Calculated properties

We ran DFT (PBEsol) on the point defect Hg_Al in ZnAl₂O₄ (zinc aluminate) (#141) (1 of 8 replaced) and found that its lattice parameter a is 5.808 Å, its length of lattice vector c is 8.263 Å, its mean distance between the dopant and its 6 nearest neighbours is 2.222 Å and its relative change in volume per atom is 4.926 %. We ran DFT (PBEsol) on BaSrTi₂O₆ (BST 50/50) (#6) and found that its lattice parameter a is 3.928 Å, its b lattice parameter is 7.851 Å and its length of lattice vector c is 3.977 Å. When Sn₂Hf₂S₇Te (#8) is calculated with DFT (r2SCAN), the lattice parameter a is 12.87 Å, the b lattice parameter is 7.480 Å and the length of lattice vector c is 7.397 Å. When I substituting for Se (next to 4 Cd) in MgCd2Se3 (P3m1) (1 in 12) is calculated with DFT (PBE), the lattice parameter a is 4.394 Å, the length of lattice vector c is 10.77 Å, the mean distance between the dopant and its 4 nearest neighbours is 3.051 Å and the relative change in volume per atom is 4.093 %. When ZnMg₂O₃ (#9) is calculated with DFT (PBEsol), the lattice parameter a is 9.794 Å, the b lattice parameter is 5.655 Å and the length of lattice vector c is 6.099 Å. When Ga₄P₂AsSb (#160) is calculated with DFT (PBE), the lattice parameter a is 4.061 Å and the length of lattice vector c is 39.89 Å. We ran DFT (PBE) on Zn substituting for In (next to 3 As and 1 Sb) in In2GaAsSb2 (P3m1) (1 in 8) and found that its lattice parameter a is 4.437 Å, its length of lattice vector c is 11.01 Å, its mean distance between the dopant and its 4 nearest neighbours is 2.592 Å and its relative change in volume per atom is -2.334 %. We ran DFT (PBEsol) on GeTi₂O₆ (#5) and found that its lattice parameter a is 9.250 Å, its b lattice parameter is 5.599 Å, its length of lattice vector c is 5.951 Å, its calculated density is 2.851 g/cc, its ⟨d_NN⟩ is 1.771 Å and its ∠(a, c) of the conventional cell is 92.43 deg. When the point defect Se_N in NbTaCN (#156) (11.1% Se substitution) is calculated with DFT (r2SCAN), the lattice parameter a is 3.032 Å, the length of lattice vector c is 5.814 Å, the mean distance between the dopant and its 6 nearest neighbours is 2.452 Å and the relative change in volume per atom is 3.637 %. When HfGeO₄ (hafnium germanate) (#65) is calculated with DFT (PBEsol), the lattice parameter a is 6.500 Å, the b lattice parameter is 6.627 Å, the length of lattice vector c is 3.043 Å, the calculated density is 7.984 g/cc, the ⟨d_NN⟩ is 1.937 Å and the mean Hf–neighbor distance (6 nearest neighbors) is 2.056 Å. We ran DFT (PBEsol) on the point defect Cd_Bi in a sheet of GeBi₂Te₄ (biaxial ε_∥ = +1%, doping level 1 in 8) and found that its lattice parameter a is 4.336 Å, its thickness between the outermost atoms is 10.78 Å, its mean distance between the dopant and its 6 nearest neighbours is 3.085 Å and its relative change in area per atom is 0.000 %. When the point defect O_N (site 4 of 4) in Mg₂GeSiN₄ (#7) (1 of 16 replaced) is calculated with DFT (r2SCAN), the lattice parameter a is 5.116 Å, the b lattice parameter is 6.559 Å, the length of lattice vector c is 5.377 Å, the mean distance between the dopant and its 4 nearest neighbours is 2.005 Å and the relative change in volume per atom is 1.203 %. When Pb4C3Ge (P-43m) is calculated with DFT (PBE), the lattice parameter a is 5.650 Å, the calculated density is 8.633 g/cc, the ⟨d_NN⟩ is 2.422 Å and the mean Ge–neighbor distance (4 nearest neighbors) is 2.624 Å. When the point defect Cu_Co in PtCoSi₂ (#26) (1 of 8 replaced) is calculated with DFT (PBE), the lattice parameter a is 3.420 Å, the b lattice parameter is 5.937 Å, the length of lattice vector c is 5.350 Å, the mean distance between the dopant and its 10 nearest neighbours is 2.566 Å and the relative change in volume per atom is 0.752 %. When Mo₃Nb₂ (#139) is calculated with DFT (r2SCAN), the lattice parameter a is 3.198 Å, the length of lattice vector c is 16.13 Å, the calculated density is 9.536 g/cc, the ⟨d_NN⟩ is 2.759 Å and the min. internuclear distance is 2.748 Å. We ran DFT (PBE) on the point defect Fe_Ga in Ga₂AlAs₃ (#44) (1 of 10 replaced) and found that its lattice parameter a is 4.054 Å, its b lattice parameter is 12.16 Å, its length of lattice vector c is 5.729 Å, its mean distance between the dopant and its 4 nearest neighbours is 2.428 Å and its relative change in volume per atom is -0.383 %. We ran DFT (PBE) on Mg2CdZnO4 (R3m) and found that its lattice parameter a is 3.103 Å and its length of lattice vector c is 30.89 Å. We ran DFT (PBEsol) on Ni₂PdFe (#139) and found that its lattice parameter a is 3.630 Å, its length of lattice vector c is 7.149 Å, its calculated density is 9.858 g/cc, its ⟨d_NN⟩ is 2.547 Å and its min. internuclear distance is 2.547 Å. When the point defect Re_W (site 1 of 2) in ordered W₀.₈Mo₀.₂Si₂ (#69) (1 of 12 replaced) is calculated with DFT (PBEsol), the lattice parameter a is 4.524 Å, the b lattice parameter is 7.804 Å, the length of lattice vector c is 22.62 Å, the mean distance between the dopant and its 10 nearest neighbours is 2.609 Å and the relative change in volume per atom is -0.240 %. We ran PBE+D3(BJ) on InTe (indium(II) telluride) (#160) and found that its lattice parameter a is 4.324 Å, its length of lattice vector c is 26.07 Å, its calculated density is 5.722 g/cc, its ⟨d_NN⟩ is 2.825 Å and its average interlayer spacing is 8.691 Å. When InTe (I4/mcm) is measured, the density is 6.29 g/cm³ (298 K). When Au₂LaSi₂ (#139) is calculated with DFT (PBE), the lattice parameter a is 4.393 Å, the length of lattice vector c is 10.27 Å, the calculated density is 9.868 g/cc, the ⟨d_NN⟩ is 2.651 Å and the min. internuclear distance is 2.370 Å. Experimentally, it has a = 4.337, c = 10.18 Å (diffraction). We ran DFT (r2SCAN) on Cd6SSe5 (Cm) and found that its lattice parameter a is 22.41 Å, its b lattice parameter is 4.314 Å and its length of lattice vector c is 7.032 Å. When the point defect B_O in NbO (niobium(II) oxide) (#221) (1 of 12 replaced) is calculated with DFT (PBEsol), the lattice parameter a is 4.215 Å, the mean distance between the dopant and its 4 nearest neighbours is 2.122 Å and the relative change in volume per atom is 1.727 %. We ran DFT (r2SCAN) on the point defect Se_S (site 1 of 3) in Sn₂Pb₃S₅ (#12) (1 of 15 replaced) (remark: doubtful: the cells may differ in a second way, such as a distortion that only some of them made, so their differences needn't come from the stated change) and found that its lattice parameter a is 13.91 Å, its b lattice parameter is 4.184 Å, its length of lattice vector c is 10.36 Å, its mean distance between the dopant and its 6 nearest neighbours is 3.044 Å and its relative change in volume per atom is 2.042 %.